First-principles data

Within MACE-MPA-0 (machine-learned potential), Ta6CAsN4 (Pm) (+2% uniaxial strain along [100]) is found to have an energy relative to the unstrained cell of 1.632 meV/atom and a uniaxial stress, positive in tension of 2.020 GPa.
MgAl2O4 (R3m, No. 160) (ε_biax = -0.5% in the (0001) plane) was studied in LAK, where its electron effective mass equals 0.39 m_e.
Within rVV10, ScVBr6 (P-31m, No. 162) (ε_[1-100] = +1%, uniaxial) is found to have a magnetic moment of 0.25 μB/atom.
Na4H3F (P4/mmm, No. 123) (under +2.25% shear between [110] and [001]) was studied in DFT (PBEsol), where its mean distance to the nearest neighbour equals 2.349 Å, its shortest distance from H to its first shell of neighbours equals 2.350 Å and its longest distance from H to its first shell of neighbours equals 2.407 Å.
In the lab, Al (Fm-3m) at ambient pressure shows a volume of 16.41 Å³/atom (diffraction). Al (Fm-3m) (at 6 GPa) was studied in DFT (PBE), where its volume equals 15.4 Å³/atom.
Within DFT (PBEsol), calcite-type InBO3 is found to have a hole mass (harmonic mean over directions) of 1.513 m_e.
rock-salt HfN (under 1.5 GPa pressure) was studied in DFT (PBE) (remark: without LO-TO splitting), where its highest zone-center phonon equals 493 cm-1.
Within PET-OMat-S (machine-learned potential), TaW2Mo2C5 (P-6m2, No. 187) is found to have a shear modulus (Hill average) of 222.8 GPa, a Young's modulus (Hill average) of 549.4 GPa, a highest zone-centre vibration of the computed cell of 735.5 cm⁻¹, an energy relative to the P3m1 order with 7% unlike pairs of -0.191 meV/atom, a Poisson's ratio (Hill average) of 0.233 and a longitudinal speed of sound in a polycrystal of 7.175 km/s.